Calculated properties

Formula, Space group, Case, experiment, Functional, Remark, Result
orthorhombic As1 O4 P1, #63, -, -, PBEsol+D3, -, formation enthalpy -1.7 eV atom⁻¹
cubic Pt₃Al, -, under biaxial strain of -1.6% in the (110) plane, -, MEAM (force field), -, average volume per atom 14 Å3/atom
rhombohedral Al1 B1 Ga2 P4, #160, under biaxial strain of -0.75% in the (112̄0) plane, -, r2SCAN, -, lowest q = 0 optical phonon frequency ν_opt (minus sign if imaginary) 72.62 cm⁻¹
W3Mo5, P4/mmm, -, -, r2SCAN, -, theoretical band gap 0.0 eV
tetragonal Ag1 In1 S4 Sn1, #82, -, -, PBEsol, -, lowest q = 0 optical phonon frequency ν_opt (minus sign if imaginary) 52.18 cm⁻¹
rhombohedral In1 Li1 O2, #166, -, -, r2SCAN, doubtful, hole effective mass m_h* harmonically averaged over directions 1.165 m0
PbTiO3, Imma, -, PbTiO3 (P4mm): volume 12.63 Å³/atom (diffraction), SevenNet-0 (machine-learned potential), -, average volume per atom 14 Å3/atom
monoclinic Cl4 In2 Mg1, #12, -, -, DD-r2SCANH, -, theoretical band gap 4.1 eV
monoclinic ordered Mg₀.₅Zn₀.₅Se, #8, -, -, HSE06, -, K_0 55 GPa
hexagonal N2 Nb1 Zr1, #174, -, -, TPSS, -, theoretical band gap 0.0 eV
trigonal ordered NbS₀.₇₅Se₁.₂₅, #156, -, -, r2SCAN+D3(BJ), -, formation enthalpy -1.1 eV atom⁻¹
triclinic ordered MnAs₁.₅P₂.₅, #1, -, -, HSE06, -, theoretical band gap 1.2 eV
trigonal Hf1 S5 Se1 Ti2, #156, -, -, r2SCAN+D3(BJ), -, lowest q = 0 optical phonon frequency ν_opt (minus sign if imaginary) 23.76 cm⁻¹
rhombohedral Al1 In1 N4 Sc2, #166, -, -, DD-r2SCANH, -, theoretical E_g (direct) 3.393 eV
orthorhombic S2 Sr1, #71, -, "S2 Sr1 (C2/c): highest zone-centre phonon 474 cm⁻¹ (nanostructure, Raman)", PBEsol, without LO-TO splitting, highest-frequency Γ mode without LO–TO splitting 466 cm⁻¹
trigonal Cd2 O1 S1, #156, -, -, HSE06, -, theoretical band gap 0.6 eV